Crystal, Space group, Case, Theory, Computed band gap [eV], expt.
KBr, Pm-3m, -, WC, 4.0, "KBr (rock salt, Fm-3m): band gap = 7.4 eV (mostly low-temperature values)"
cubic NbC, -, P = 6 GPa, DFT (LDA), 0.0, "NbC (NaCl type, Fm-3m) at ambient pressure: band gap = 0 eV (a metal, no gap)"
MgAgAs-type HfNiSn, -, -, vdW-DF-cx, 0.4, "band gap = 0.49 eV (roughly, above 200 K, from the activation of conduction, on a single crystal)"
Al₃P₂As, "Imm2, No. 44", -, HSE06@PBE, 2.2, -
Al₂GaN₃, "P-3m1, No. 164", -, DFT-r2SCAN, 3.5, "Al2GaN3 (alloy, P63mc): band gap = 4.87 eV (film, optical transmittance and reflectance)"
w-BN, -, -, GW (G0W0 from PBE), 6.7, "BN (hexagonal, P63/mmc): band gap = 6.4 eV (approximate)"
CdCl₂, "R-3m, No. 166", (0001) in-plane biaxial strain of +2.4%, r2SCAN+rVV10, 3.8, "unstrained CdCl2 (R-3m): band gap = 6.4 eV (single crystal, near-normal-incidence reflectance)"
alpha-BeSO₄, -, -, SCAN, 7.9, -